LaNiPO (P4/nmm): theory against experiment

Debye temperature
- calculated, r2SCAN meta-GGA: 371 K
- lab: 300 K (polycrystal, calorimetric, T^3 term of heat capacity below 10 K)

Volume
- calculated, r2SCAN+rVV10: 16.36 Å³/atom
- calculated, r2SCAN meta-GGA: 16.57 Å³/atom
- lab: 16.58 Å³/atom (296 K, diffraction)

Band gap
- calculated, r2SCAN meta-GGA: 0.00 eV
- calculated, HSE06 hybrid DFT: 0.00 eV
- calculated, r2SCAN+rVV10: 0.00 eV
- lab: 0 eV (a metal, no gap)